DFT results

GGA-PBEsol run on hexagonal AgLa3SiS7 (space group P63), P incorporated on the S sublattice (site 1 of 3), dopant: P, 7.14% finished: theoretical widest band gap in the vicinity of the Fermi level = 1.365 eV, theoretical energy of the lowest unoccupied state relative to the highest occupied state = 0.000 eV
r²SCAN run on tetragonal Ac2O2BrCl (space group P4mm), I incorporated on the Cl sublattice, 1 out of 4 finished: theoretical widest band gap in the vicinity of the Fermi level = 4.715 eV, theoretical energy of the lowest unoccupied state relative to the highest occupied state = 4.715 eV
r2SCAN+rVV10 run on rhombohedral graphite (C), substitutional O impurity, 1 out of 32 finished: theoretical widest band gap in the vicinity of the Fermi level = 0.569 eV, theoretical energy of the lowest unoccupied state relative to the highest occupied state = 0.393 eV [measured: C (diamond, Fd-3m): band gap 5.45 eV (undoped)]
HSE06@PBE run on monoclinic SnSi2O6 (space group C2), neutral missing O atom (site 3 of 3), 36-atom host supercell finished: theoretical widest band gap in the vicinity of the Fermi level = 4.807 eV, theoretical energy of the lowest unoccupied state relative to the highest occupied state = 4.807 eV
r2SCAN+D3(BJ) run on trigonal ordered SnS0.5Se1.5 (space group P-3m1) finished: theoretical widest band gap in the vicinity of the Fermi level = 0.799 eV, theoretical energy of the lowest unoccupied state relative to the highest occupied state = 0.799 eV
r2SCAN+rVV10 run on monoclinic Ge2Si5 (space group Cm) finished: theoretical widest band gap in the vicinity of the Fermi level = 0.683 eV, theoretical energy of the lowest unoccupied state relative to the highest occupied state = 0.683 eV
HSE06+D3(BJ) run on tetragonal Bi2O2Se (space group I4/mmm), Pb incorporated on the Bi sublattice, dopant: Pb, 10% (remark: doubtful: the moment doesn't fit the electron count, so bands are partly filled on this k-mesh) finished: theoretical widest band gap in the vicinity of the Fermi level = 1.008 eV, theoretical energy of the lowest unoccupied state relative to the highest occupied state = 0.000 eV, total spin magnetic moment of the cell = 0.500 μ_B, highest spin moment of any atom = 0.049 μ_B
HSE06 run on HfZrGeTiO8 (space group I-4) finished: theoretical widest band gap in the vicinity of the Fermi level = 4.930 eV, theoretical energy of the lowest unoccupied state relative to the highest occupied state = 4.930 eV
HSE06 run on BaTiO3 (space group Amm2), under +2.4% of biaxial strain in the (001) plane finished: theoretical widest band gap in the vicinity of the Fermi level = 3.557 eV, theoretical energy of the lowest unoccupied state relative to the highest occupied state = 3.557 eV [measured: unstrained BaTiO3 (tetragonal, P4mm): band gap 3.3 eV]
PBE0 run on trigonal Y3C2I (space group P-3m1), neutral missing C atom, 24-atom host supercell finished: theoretical widest band gap in the vicinity of the Fermi level = 0.573 eV, theoretical energy of the lowest unoccupied state relative to the highest occupied state = 0.000 eV
PBE0 run on 2H-SiC (space group P63mc), Sb incorporated on the Si sublattice, 25% Sb-doped, under -0.75% (0001) epitaxial strain finished: theoretical widest band gap in the vicinity of the Fermi level = 1.546 eV, theoretical energy of the lowest unoccupied state relative to the highest occupied state = 1.546 eV, total spin magnetic moment of the cell = 0.995 μ_B, highest spin moment of any atom = 0.354 μ_B [measured: undoped SiC (2H, P63mc): band gap 3.2 eV]
r²SCAN run on rhombohedral ordered Ga0.5Al1.5O3 (space group R3), Cd incorporated on the Ga sublattice, 1 out of 4 finished: theoretical widest band gap in the vicinity of the Fermi level = 4.820 eV, theoretical energy of the lowest unoccupied state relative to the highest occupied state = 0.000 eV [measured: Ga0.5Al1.5O3 (alloy, R-3c): band gap 7.88 eV (film, XPS energy-loss onset)]
GGA-PBE run on trigonal ZnMgSSe (space group P3m1) finished: theoretical widest band gap in the vicinity of the Fermi level = 1.651 eV, theoretical energy of the lowest unoccupied state relative to the highest occupied state = 1.651 eV
PBE0 run on trigonal In4Te2SeS (space group P3m1), Br incorporated on the Se sublattice, 1 out of 4 finished: theoretical widest band gap in the vicinity of the Fermi level = 0.665 eV, theoretical energy of the lowest unoccupied state relative to the highest occupied state = 0.000 eV
HSE06 run on GaInSSe, Zn incorporated on the Ga sublattice in a sheet, 1 out of 9 finished: theoretical widest band gap in the vicinity of the Fermi level = 1.155 eV, theoretical energy of the lowest unoccupied state relative to the highest occupied state = 0.932 eV, total spin magnetic moment of the cell = 1 μ_B, highest spin moment of any atom = 0.203 μ_B
r²SCAN run on rhombohedral ZrHfN2I2 (space group R3m), neutral missing Zr atom, 24-atom host supercell (remark: doubtful: the moment doesn't fit the electron count, so bands are partly filled on this k-mesh) finished: theoretical widest band gap in the vicinity of the Fermi level = 1.376 eV, theoretical energy of the lowest unoccupied state relative to the highest occupied state = 0.000 eV